Simulation summary

Q: What does r2SCAN meta-GGA give for a sheet of Al2SeS (-1% biaxial strain in its plane) (remark: doubtful)?
A: The mean electron effective mass is 0.55 m_e.

Task: estimate the PET-OMAD-S (machine-learned potential) result for C3Hf4N (Pm-3m, cubic).
Answer: volume 12 Å³/atom

Q: What does DFT (PBEsol) give for Co3Cu (Cmmm, orthorhombic)?
A: The density is 9.404 g/cm³, the mean distance to the nearest neighbour is 2.462 Å, the lattice constant a is 4.926 Å, the lattice constant b is 6.998 Å, the lattice constant c is 2.462 Å and the mean distance from the Co site to its 12 nearest neighbours is 2.466 Å.

Task: estimate the r2SCAN meta-GGA result for Ti (Fm-3m, cubic).
Answer: volume 17 Å³/atom
When Ti (P63/mmc) is measured, the volume is 17.64 Å³/atom (diffraction).

Task: estimate the DFT (PBE) result for Al6C10Hf3Zr3 (P3m1, trigonal) (+4.5% biaxial strain in the (11-20) plane, other dimensions held).
Answer: density of states within about 0.4 eV of the Fermi level 0.100 states/eV per atom, energy relative to the unstrained cell 65.55 meV/atom and mean in-plane stress, positive in tension 17.38 GPa

Q: What does DFT-LDA give for Co2NiSi6 (P-3m1, trigonal) (at 4 GPa)?
A: The calculated band gap is 0.0 eV.

Task: estimate the DFT (PBEsol) result for omeiite (As2Os) (Pnnm, orthorhombic).
Answer: shear modulus (Hill average) 127.7 GPa, Young's modulus (Hill average) 311.9 GPa, Poisson's ratio (Hill average) 0.221, longitudinal speed of sound in a polycrystal 5.652 km/s and transverse speed of sound in a polycrystal 3.383 km/s

Task: estimate the DFT (PBEsol) result for CuO3Ta (Cmcm, orthorhombic).
Answer: mean electron effective mass 1.57 m_e

Task: estimate the DFT (PBEsol) result for AlCoNbRu (P4mm, tetragonal) (-1% uniaxial strain along [001]).
Answer: lowest optical phonon at the zone centre (negative if imaginary) 162.5 cm⁻¹

Q: What does DFT (PBEsol) give for InS (Pnma, orthorhombic)?
A: The formation energy is -0.5 eV/atom.
Experimentally, InS (Pnnm) has a formation enthalpy of -138.1 kJ/mol, or -0.7157 eV/atom (298.15 K).

Q: What does optB88-vdW give for Al2B2GaN5 (R3m, rhombohedral) (remark: doubtful: it includes the strain energy of another functional's geometry)?
A: The formation energy is -1.0 eV/atom.

Task: estimate the DFT (PBE) result for SnAs2S2Te2 (I-4m2) (on the lattice of SnSb2S2Te2).
Answer: mean distance to the nearest neighbour 2.785 Å and mean distance from the As site to its 6 nearest neighbours 2.934 Å

Task: estimate the DFT (PBE) result for PtSi3Ti4 (Pm, monoclinic) (+3% uniaxial strain along [001]).
Answer: calculated band gap 0.0 eV

Task: estimate the r2SCAN0 result for S5Se3W4 (Pm, monoclinic) (Pm order with 40% unlike pairs) (remark: doubtful: it includes the strain energy of another functional's geometry).
Answer: energy relative to the Pm order with 45% unlike pairs 3.954 meV/atom

Q: What does MACE-MPA-0 (machine-learned potential) give for In2N5Sc3 (R-3m, rhombohedral)?
A: The bulk modulus is 175 GPa.

Q: What does DFT (PBEsol) give for CoNi3Si4 (Pm, monoclinic) (+2% uniaxial strain along [010])?
A: The volume is 12 Å³/atom.